First-principles data

Within PET-OMat-S (machine-learned potential), indium aluminum oxide (InAlO3) (P6_3/mmc) (remark: without LO-TO splitting) is found to have a top zone-centre optical mode of 743 cm-1. Si3Ge2Sn (P3m1) was studied in PBEsol, where its lattice parameter a equals 4.032 angstrom, its unit-cell parameter c equals 9.899 angstrom, its theoretical density equals 4.150 g cm⁻³, its average nearest-neighbour interatomic distance equals 2.428 angstrom, its smallest first-neighbour distance of silicon equals 2.396 angstrom and its maximum first-shell Si–neighbour separation r_max equals 2.596 angstrom. ScB2N3 (P-6m2) was studied in PBE+D3(BJ), where its theoretical density equals 2.670 g cm⁻³, its average nearest-neighbour interatomic distance equals 1.657 angstrom, its lattice parameter a equals 2.656 angstrom, its unit-cell parameter c equals 22.11 angstrom and its average Sc-site bond length (3 nearest neighbors) equals 1.904 angstrom. sodium tantalum oxide (NaTa3O8) (Pmmn) (+2.4% uniaxial strain along [010]) was studied in PBEsol, where its lattice parameter a equals 3.786 angstrom, its unit cell dimension b equals 8.975 angstrom, its unit-cell parameter c equals 10.18 angstrom, its theoretical density equals 6.660 g cm⁻³, its average nearest-neighbour interatomic distance equals 1.905 angstrom and its smallest first-neighbour distance of tantalum equals 1.772 angstrom. Within PBEsol, GaAl2Sb2As (P3m1) is found to have an average volume per atom of 27.1 Å3/atom. Within rigid-ion Morse (force field), barium titanium tin oxide (Ba2TiSnO6) (P4/mmm) (-1% biaxial strain in the (001) plane) is found to have an E(ε) − E(0) of 2.210 meV/atom and a mean in-plane stress σ_∥ (positive = tensile) of -2.678 GPa. Within vdW-DF-C09, intermetallic RuNi2Cu2 (I4/mmm) (remark: doubtful: it includes the strain energy of another functional's geometry) is found to have a formation energy of 0.19 eV/atom. Within HSE06@PBE, hafnium zirconium oxide (Hf3ZrO8) (P-42m) (-2.4% biaxial strain in the (001) plane) is found to have a calculated smallest valence-to-conduction band gap at the same k-point of 6.533 eV. BVCSi (R3m) (on the lattice of BVCGe) was studied in PBE+D3(BJ), where its average nearest-neighbour interatomic distance equals 1.951 angstrom and its average Si-site bond length (13 nearest neighbors) equals 2.898 angstrom. Within CHGNet 0.3.0 (machine-learned potential), orthorhombic-I hafnium(IV) oxide (Pbca) (+0.8% biaxial strain in the (001) plane) is found to have an E(ε) − E(0) of 1.698 meV/atom and a mean in-plane stress σ_∥ (positive = tensile) of 2.852 GPa. Within PBE, R-phase bismuth iron oxide (-1% uniaxial strain along [11-20]) (remark: not the ground state) is found to have a mean strain normal to the load axis of 0.357 %. PbTiO3 (R3m) was studied in PBEsol (remark: doubtful: the cell is unstable against strain in DFT), where its C11 equals 259.7 GPa, its C12 equals 97.86 GPa, its C13 equals 61.34 GPa, its C33 equals 201.2 GPa and its C44 equals -45.04 GPa. Within PBEsol, intermetallic WRe (Cmmm) is found to have a lattice parameter a of 3.115 angstrom, a unit cell dimension b of 4.435 angstrom, a unit-cell parameter c of 4.395 angstrom, a theoretical density of 20.24 g cm⁻³, an average nearest-neighbour interatomic distance of 2.694 angstrom and a smallest first-neighbour distance of tungsten of 2.694 angstrom. Within PBE, Hf2ZrGeO8 (Amm2) (remark: doubtful) is found to have an orientationally averaged effective hole mass (harmonic average) of 1.879 m0. GeSiCSn (P3m1) was studied in PET-OMat-S (machine-learned potential), where its average volume per atom equals 18.4 Å3/atom. Within PBE, CdZnTe2 (R3m) is found to have an average volume per atom of 33.0 Å3/atom. L10 PtCo (P4/mmm) was studied in PBEsol (remark: not the ground state), where its net magnetization equals 0.00 μB/atom. In the lab, it shows a net moment of 1.2 μB/atom. Within PBEsol, a free-standing 2D crystal of MoSeTe (remark: doubtful) is found to have an EA of 3.44 eV. rock-salt magnesium selenide (-1.2% biaxial strain in the (111) plane) was studied in HSE06@PBE, where its calculated smallest valence-to-conduction band gap at the same k-point equals 3.657 eV. Measurements on unstrained MgSe (zinc blende, F-43m) find a band gap of 4.05 eV (300 K). Within PBEsol, gallium aluminum phosphide (Ga3AlP4) (Cm) (+1% biaxial strain in the (010) plane) is found to have an average volume per atom of 20.5 Å3/atom. rhombohedral potassium metaniobate was studied in PBEsol (remark: without LO-TO splitting), where its top zone-centre optical mode equals 566 cm-1. As measured, it has a highest zone-centre phonon of 600 cm⁻¹ (A1(TO) frequency). Within PBEsol, cubic SrTiO3 (Pm-3m) (remark: doubtful) is found to have an orientationally averaged effective hole mass (harmonic average) of 1.137 m0. molybdenum zirconium nitride (Mo2ZrN3) (P-6m2) was studied in RPBE, where its N(E) within ~0.4 eV of E_F equals 0.547 states/eV per atom. Within PBE, cadmium indium germanide (CdInGe) (F-43m) is found to have a formation energy of 0.12 eV/atom. Within PBE0, luzonite-type Ga3InAs4 is found to have a calculated E_gap of 1.60 eV. In the lab, In0.25Ga0.75As (alloy, F-43m) shows a band gap of 1.18 eV (film, strained on GaAs, optical measurement). Within WC, Ca2LaSiP (P4mm) is found to have a N(E) within ~0.2 eV of E_F of 0.248 states/eV per atom. LiPtInPb (F-43m) was studied in PBE, where its N(E) within ~0.2 eV of E_F equals 0.326 states/eV per atom and its ⟨v_F⟩ equals 8.584 10⁵ m/s. GaVTe4 (P2/m) was studied in r2SCAN+D3(BJ) (remark: doubtful: it includes the strain energy of another functional's geometry), where its formation energy equals -0.24 eV/atom. Within rev-vdW-DF2, Ag2TeO3 (silver(I) tellurite) (Pma2) is found to have a calculated smallest valence-to-conduction band gap at the same k-point of 1.725 eV. Within PBEsol, a free-standing 2D crystal of TaPtS3Se (+1% biaxial strain in its plane) is found to have a workfunction of 4.99 eV. Within PET-MAD-S 1.6 (machine-learned potential), WNb2CN2 (C2) is found to have a frequency of the lowest Γ-point optical mode (negative values denote imaginary frequencies) of 208.7 cm-1. Within LDA, rock-salt CaO (Fm-3m) (at 0.5 GPa) is found to have an orientationally averaged effective hole mass (harmonic average) of 0.795 m0.